Calculated properties

hexagonal Si2W, (0001) plane strained biaxially by +2.4% | SevenNet-l3i5 (machine-learned potential) (remark: without LO-TO splitting) | top zone-centre optical mode: 359 1/cm; vs measured: Si2W (I4/mmm): highest zone-centre phonon = 450 cm⁻¹ (film, Raman scattering)
F5P (P63/mmc), +2.25% [1-100]/[0001] shear strain | r2SCAN+D3(BJ) (remark: doubtful) | direction-averaged hole mass mh (harmonic mean): 8.034 m0
FeCo2Te4 (C2/m), at 10 GPa | MACE-MPA-0 (machine-learned potential) | average volume per atom: 17.9 Å3/atom
KNbSe2 (P63/mmc) | PBE | cell length a: 3.625 angstrom | c: 16.35 angstrom | ρ_calc: 5.174 g cm⁻³ | average nearest-neighbor distance ⟨dNN⟩: 2.795 angstrom | minimum distance from Se to its nearest neighbors: 2.649 angstrom | longest Se bond length in the first coordination shell: 2.649 angstrom; vs measured: a = 3.48, c = 17.04 Å (diffraction)